Computed values

In experiments on ZrS2 (P-3m1), the bulk modulus is 32.7 GPa (powder, synchrotron XRD without pressure medium). We ran optB88-vdW on ZrS2 [P63mc] and found that its incompressibility is 41 GPa.